Q: What does revPBE give for berndtite (tin disulfide) (P$\bar{3}$m1) (remark: it relaxed far from the starting structure)?
A: The highest zone-center phonon frequency with LO-TO splitting is 338 1/cm.

Task: estimate the HSEsol result for Ba4Cu3Ge20 (Pm-3n) (remark: perhaps far from converged in the k-mesh).
Answer: characteristic Debye temperature Θ 267 K
In the lab, it shows a Debye temperature of 306 K (clathrate, calorimetric, heat capacity).

Q: What does DFT-PBE give for PrAs (Fm-3m)?
A: The lattice parameter a is 6.089 Å.
In experiments on it, a = 6 Å (NaCl type (B1)).

Task: estimate the DFT-r2SCAN result for fcc calcium (Fm$\bar{3}$m).
Answer: longitudinal velocity of sound 4.40 km s⁻¹, transverse sound speed c$_{T}$ 2.43 km s⁻¹ and characteristic Debye temperature Θ 220 K
Experiment gives it a longitudinal speed of sound of 4.18 km/s (fcc (A1), 348 K), a transverse speed of sound of 2210 m/s (α (Cu type, fcc)) and a Debye temperature of 229 K (calorimetric, low-temperature limit).

Q: What does DFT-r2SCAN give for chromium diantimonide (CrSb$_{2}$) (Pnnm)?
A: The enthalpy of formation is -0.09 eV atom⁻¹.

Task: estimate the DFT-PBE result for TmPt3 (Pm-3m).
Answer: lattice parameter a 4.089 Å
In the lab, it shows a = 4.042 Å (ordered Cu3Au type).

Q: What does DFT-PBE give for K2AgIn3Se6 (C2/c)?
A: The cell volume per atom is 31.8 Å^3/atom.
As measured, it has a volume of 29.69 Å³/atom (293 K, diffraction).

Q: What does r2SCANh give for Cs2PdSe8 (I41/acd)?
A: The lattice parameter a is 15.195 Å and the lattice constant c is 13.150 Å.

Q: What does revPBE+D3 give for titanium monoboride (TiB) (Pnma)?
A: The lattice parameter a is 6.005 Å, the cell parameter along the b axis is 3.003 Å and the lattice constant c is 4.479 Å.
When TiB (Pnma) is measured, a = 6.14, c = 4.57 Å (polycrystal, Debye-Scherrer X-ray powder diffraction, on the paper's own axes).

Q: What does HSEsol give for Tl$_{2}$SnS$_{3}$ (C2/m)?
A: The computed smallest direct gap is 1.43 eV.
Measurements on it find a band gap of 1.44 eV (monoclinic).

Task: estimate the rev-vdW-DF2 result for spinel zinc gallate.
Answer: lattice parameter a 8.404 Å
Measurements on ZnGa2O4 (Fd-3m) find a = 8.335 Å (cubic spinel, powder, x-ray diffraction).

Task: estimate the vdW-DF3-opt2 result for NaB$_{15}$ (Imma).
Answer: computed energy band gap 0.00 eV

Task: estimate the vdW-DF2 result for CeB6 (Pm-3m).
Answer: enthalpy of formation -0.54 eV atom⁻¹
When it is measured, the formation enthalpy is -351.6 kJ/mol (298 K).

Task: estimate the DFT (LDA) result for molybdenum oxydichloride (MoOCl$_{2}$) (C2/m).
Answer: spin moment per Mo atom 0.00 μ_B

Q: What does PBE+D3 give for CeCo3B2 (P6/mmm)?
A: The lattice parameter a is 4.991 Å and the lattice constant c is 2.988 Å.
Experiment gives it a = 5.061 Å (298 K).

Q: What does DFT-HSE06 give for zinc-blende gallium arsenide (using the r²SCAN-relaxed structure)?
A: The computed smallest direct gap is 1.36 eV.
In experiments on GaAs (F-43m), the band gap is 1.42 eV (zincblende, 297 K, earlier measurement quoted from literature).

Q: What does OFR2 give for cubic aluminum phosphide?
A: The incompressibility is 87 GPa.
In the lab, it shows a bulk modulus of 95 GPa.

Q: What does DFT (LDA) give for monoclinic copper(II) fluoride (P2$_{1}$/c)?
A: The computed smallest direct gap is 0.48 eV.

Task: estimate the r2SCAN+D3 result for Na$_{3}$Li(SO$_{4}$)$_{2}$·6H$_{2}$O (R3c).
Answer: enthalpy of formation -1.49 eV atom⁻¹

Task: estimate the DFT-PBE result for hcp osmium.
Answer: cell volume per atom 14.3 Å^3/atom
As measured, it has a volume of 13.99 Å³/atom (diffraction).

Q: What does optB88-vdW give for LuAu$_{2}$ (I4/mmm)?
A: The enthalpy of formation is -0.91 eV atom⁻¹.

Q: What does PBE+D3 give for zircon-type terbium phosphate (remark: the highest of several in any direction)?
A: The Γ-point LO phonon wavenumber is 1149 1/cm.

Task: estimate the vdW-DF2 result for LiSn2As2 (R-3m).
Answer: longitudinal velocity of sound 2.77 km s⁻¹, transverse sound speed c$_{T}$ 1.30 km s⁻¹ and characteristic Debye temperature Θ 108 K

Q: What does rev-vdW-DF2 give for cubic RbBH4 (F-43m)?
A: The C33 is 37.1 GPa, the C44 is 5.3 GPa and the C66 is 5.3 GPa.